When Al2 Mn3 Si4 [#139] is calculated with Meep, on r²SCAN+rVV10, the wire-grid polarizer extinction ratio at 365 nm is 45.5 dB and the optical transmission through the wire-grid polarizer (WGP) at 365 nm is 53 %.
When barium orthogermanate [#14] is calculated with r2SCAN meta-GGA, the net magnetic moment μ is 0.0 μB per atom.
We ran r²SCAN+rVV10 on Bi3 Lu4 [#220] and found that its highest magnetic moment on any atom is 0.34 μ_B, its saturation magnetic polarisation Js is 0.17 T, its unsigned degree of spin polarisation at EF is 5 % and its energy advantage of parallel spin alignment over the best alternative arrangement is 25 meV per magnetic atom.
We ran r²SCAN+rVV10 on As1 Na1 S2 [#9] and found that its net magnetic moment μ is 0.0 μB per atom.
We ran r2SCAN meta-GGA on delafossite copper indium oxide [#166] and found that its atomic volume is 14 Å^3/atom. As measured, it has a volume of 13.60 Å³/atom (diffraction).
We ran G₀W₀@r²SCAN on Ti4Re3 [I4/mmm] (start: r²SCAN) and found that its G0W0 electron lifetime at 2 eV is 9.8 fs, its electron IMFP at 2 eV (G0W0) is 3.6 nm, its G0W0 quasiparticle lifetime of holes 2 eV below the Fermi level is 3.8 fs, its hot-hole inelastic mean free path λh at 2 eV from one-shot GW is 1.0 nm and its electron IMFP at 5 eV (G0W0) is 0.7 nm.
When As2 Br4 Hg4 Zn1 [#82] is calculated with r²SCAN+rVV10, the formation energy is -0.5 eV per atom.
When Cs2 Li1 O4 V1 [#36] is calculated with r2SCAN meta-GGA, the atomic volume is 19 Å^3/atom. As measured, it has a volume of 19.02 Å³/atom (diffraction).
When Al3 Bi4 In1 [#121] is calculated with r2SCAN meta-GGA, the formation energy is 0.0 eV per atom.
We ran r2SCAN meta-GGA on As1 Ca2 Lu2 Na1 S4 [#12] and found that its atomic volume is 22 Å^3/atom.
We ran r²SCAN+rVV10 on dibarium nitride [#140] and found that its spectral width of the transparent region above the lowest plasmon frequency is 0.27 eV, its hyperbolic bandwidth is 0.09 eV, its C* value in CIELAB colour space is 3, its perceptual lightness L* is 61, its redness (a*) is -1 and its b* value is 2.
We ran r2SCAN meta-GGA on Be2 Pd1 [#62] and found that its K0 is 166 GPa.